Calculated properties

| Formula | Space group | Case | Method | Remark | Highest optical phonon frequency at Γ [cm⁻¹] | observed |
|---|---|---|---|---|---|---|
| BiIn$_{2}$Au$_{2}$Sb | R3m, rhombohedral | - | GGA-PBEsol | without LO-TO splitting | 127 | - |
| Fe2NiPd | Cmmm | on the lattice of Fe2PtPd | GGA-PBEsol | without LO-TO splitting | 246 | - |
| CoMn$_{2}$Ge | F$\bar{4}$3m, cubic | uniaxial strain ε = -0.75% along [001] | GGA-PBEsol | doubtful; without LO-TO splitting | 269 | - |
| Hg$_{2}$Cd$_{2}$MgSe$_{5}$ | I$\bar{4}$m2, tetragonal | -3.6% axial strain along [110] at fixed cross-section | MACE-MPA-0 (machine-learned potential) | without LO-TO splitting | 283 | - |
| magnesium lead tin telluride MgPbSn2Te4 | P2/m | - | GGA-PBEsol | without LO-TO splitting | 166 | - |
| Zn$_{2}$Au$_{2}$Pd | R$\bar{3}$m, rhombohedral | at 3 gigapascals | GGA-PBEsol | without LO-TO splitting | 193 | - |
| NiSi$_{2}$ | Fm$\bar{3}$m, cubic | biaxial ε$_{∥}$ = -2.25%, (110) plane | r²SCAN | without LO-TO splitting | 371 | - |
| Sn3SeS5 | R3 | -2.25% uniaxial strain along [11-20] | rVV10 | without LO-TO splitting | 310 | - |
| P | P2/m | +1% uniaxial strain along [010], other dimensions held | r2SCAN+D3(BJ) | without LO-TO splitting | 472 | unstrained P (orthorhombic A17 black phosphorus, Cmce): highest zone-centre phonon 467 cm⁻¹ (Raman) |
| Al$_{2}$GaAs$_{2}$Sb | I$\bar{4}$m2, tetragonal | - | GGA-PBEsol | without LO-TO splitting | 365 | - |
| RhTiZr$_{2}$ | P4/mmm, tetragonal | - | GGA-PBEsol | without LO-TO splitting | 237 | - |
| In6P4SbAs | Cm | +3% biaxial strain in the (010) plane | SevenNet-0 (machine-learned potential) | without LO-TO splitting | 285 | - |